First-principles data

- Lu2InGaN4 (space group Amm2): HSE12s+SOC mean atomic volume 15.0 Å3/atom
- BaSrV2O7 (space group C2): r2SCAN mean atomic volume 17.3 Å3/atom
- orthorhombic Mg4STe3 (space group Amm2): LDA mean atomic volume 29.4 Å3/atom
- tetragonal AlGaSrS4 (space group P4/nbm): MACE-MPA-0 (machine-learned potential) mean atomic volume 24.4 Å3/atom
- SbS2 (space group C2/m), +1% biaxial strain in the (001) plane: LDA mean atomic volume 22.2 Å3/atom
- tetragonal AlIn2Ir3 (space group P4/mmm), +2.4% biaxial strain in the (001) plane: PBEsol mean atomic volume 15.8 Å3/atom
- tetragonal RhIr2Fe (space group I-4m2), at 6 GPa: HSE06 mean atomic volume 13.4 Å3/atom
- InGa3AlSb5 (space group Imm2): r²SCAN+D4 mean atomic volume 29.8 Å3/atom
- monoclinic CdAsS2Br (space group C2/m): vdW-DF mean atomic volume 25.9 Å3/atom
- monoclinic Hg2Cd4Se2TeS3 (space group C2): r²SCAN+rVV10 mean atomic volume 27.8 Å3/atom
- tetragonal RhMo2Ti3 (space group P4/mmm): HSE06 mean atomic volume 15.2 Å3/atom
- tetragonal Cu2AuSiS4 (space group I-42m): LDA mean atomic volume 17.7 Å3/atom
- orthorhombic Co4W2NbZrTa4 (space group Amm2), -0.75% biaxial strain in the (001) plane: HSE06 mean atomic volume 15.1 Å3/atom
- orthorhombic CuTi3 (space group Immm): PET-OMat-S (machine-learned potential) mean atomic volume 15.8 Å3/atom [measured: CuTi3 (P4/mmm): volume = 15.53 Å³/atom (diffraction)]
- tetragonal Cu2LiAu (space group P4/mmm): HSE06 mean atomic volume 13.5 Å3/atom
- tetragonal HfS2 (space group I4/m): PET-OMat-S (machine-learned potential) mean atomic volume 26.4 Å3/atom
- tetragonal SnHgK2Se4 (space group I-42m), at 1 GPa: r2SCAN mean atomic volume 27.9 Å3/atom [measured: SnHgK2Se4 (I-42m) at ambient pressure: volume = 28.27 Å³/atom (diffraction)]
- rhombohedral Bi2Pb2STe4 (space group R3m): rVV10 mean atomic volume 35.0 Å3/atom
- Heusler SnFeCo2 (space group Fm-3m): PET-OMat-S (machine-learned potential) mean atomic volume 13.4 Å3/atom
- tetragonal CoCeGe3 (space group I4mm), +1% uniaxial strain along [100]: LDA mean atomic volume 17.2 Å3/atom [measured: unstrained CoCeGe3 (I4mm): volume = 18.34 Å³/atom (diffraction)]
- Be3N2 (space group P63/mmc): r2SCAN mean atomic volume 6.8 Å3/atom [measured: Be3N2 (Ia-3): volume = 6.75 Å³/atom (diffraction)]
- RbTlTeSe4 (space group Cm): LDA mean atomic volume 28.5 Å3/atom
- tetragonal Ag2Ba2SeTeBr2 (space group P4mm): PET-MAD-S 1.6+D3(BJ) (machine-learned potential) mean atomic volume 29.0 Å3/atom
- VPbO2 (space group R-3m): BEEF-vdW mean atomic volume 15.1 Å3/atom